First-principles data

At the PET-OMat-S (machine-learned potential) level, monoclinic Ni3AuCu2Sn2 [Pm] shows a K0 of 135 GPa. At the LDA level, trigonal In3Al3PAs5 [P3m1] ((0001) biaxial strain, ε = +3%) shows a strain along the (0001) plane normal of -1.654 %. At the r²SCAN level, cubic scandium oxide (shear strain of +2.25% between the [001] and [110] directions) shows a conduction-band effective mass of 1.16 m₀. At the PET-OMAD-S (machine-learned potential) level, Cs2SnBrI5 [I4mm] shows a volume per atom of 41.8 Å³/atom. At the LDA level, orthorhombic Pt4GeSi [Pmc2_1] shows a density of electronic states g(E) within roughly 0.4 eV on either side of the Fermi level of 0.213 states/eV per atom. At the LDA level, monoclinic RuPdNi2Si2Ge2 [Pm] (remark: doubtful: it includes the strain energy of another functional's geometry) shows a formation energy per atom of -0.49 eV/atom. Experimentally, Y2Si2O7 (P21/m) has a = 5.036, b = 8.065, c = 7.327 Å (single crystal, single-crystal X-ray diffraction, on the paper's own axes). Experimentally, unstrained Y2Si2O7 (keiviite, monoclinic, thortveitite group, C2/m) has a density of 4.05 g/cm³. At the GGA-PBEsol level, monoclinic yttrium disilicate [P2_1/m] (-1% uniaxial deformation along [100]) shows an a of 4.983 Å, a cell length b of 8.070 Å, a c lattice constant of 7.339 Å, a theoretical density of 4.115 g/cm³, a ⟨dNN⟩ of 1.730 Å and a shortest O nearest-neighbour distance of 1.611 Å. At the LDA level, a 2D slab of thallium(I) sulfide shows a calculated band-gap energy of 1.19 eV. At the GGA-PBE level, Sn2SSe [R-3m] (-1% biaxial strain in the (11-20) plane) shows a total energy per atom referenced to zero strain of 1.736 meV per atom and an avg. in-plane stress (+ = tension) of -1.031 GPa. At the GGA-PBE level, orthorhombic BaPbPI [Pmm2] shows a volume per atom of 48.9 Å³/atom. According to PET-OMAD-S (machine-learned potential), ε-Fe2N-type ditungsten carbide ((0001) biaxial strain, ε = -1.5%) has a total energy per atom referenced to zero strain of 5.703 meV per atom and an avg. in-plane stress (+ = tension) of -4.910 GPa. At the PBEsol+D3 level, monoclinic SnSi2O6 [C2] shows a volume per atom of 12.9 Å³/atom. At the GGA-PBEsol level, ZrGe2SiO8 [Cmmm] (+1.6% biaxial strain in the (001) plane, other dimensions held) (remark: without LO-TO splitting) shows a maximum zone-center phonon frequency (no LO-TO splitting) of 801 1/cm. According to GGA-PBEsol, trigonal HgMgS2 [P3m1] has a K0 of 59 GPa. According to PBE+D3(BJ), hexagonal W3VS4Se4 [P-6m2] has a density of electronic states g(E) within roughly 0.4 eV on either side of the Fermi level of 0.218 states/eV per atom, a spin polarization near the Fermi level of -24.08 % and a largest atomic spin magnetic moment of 0.639 μB. At the HSE06 level, a 2D slab of HfVSe4 shows a magnetic moment per atom of 0.20 μB/atom.